Formula, Symmetry, System, Theory, Remark, Highest zone-center phonon frequency [cm⁻¹], experimental value
WSeTe, "P-6m2, hexagonal", -, LDA, without LO-TO splitting, 298, -
InGaAlP₃, "P3m1, trigonal", on the lattice of InGaAlAs3, PBEsol, without LO-TO splitting, 379, -
LuBiAl₂O₆, "P4/mmm, tetragonal", -, PBEsol, without LO-TO splitting, 796, -
ordered ZnSe₀.₅Te₀.₅, "P-4m2, tetragonal", +2% uniaxial strain along [110], PET-MAD-S 1.6+D3(BJ) (machine-learned potential), without LO-TO splitting, 201, -
rhombohedral cesium germanium trichloride, -, -, PBE, without LO-TO splitting, 226, "highest zone-centre phonon = 237 cm⁻¹ (powder, unpolarised Raman)"
InYO₃, "P3m1, trigonal", -, PBE, without LO-TO splitting, 484, "InYO3 (P63cm): highest zone-centre phonon = 611 cm⁻¹ (powder, 295 K, Raman)"
TiVHg, "I4mm, tetragonal", -, PET-OMat-S (machine-learned potential), without LO-TO splitting, 261, -
YSc₂AlN₄, "C2/m, monoclinic", -, PBEsol, without LO-TO splitting, 656, -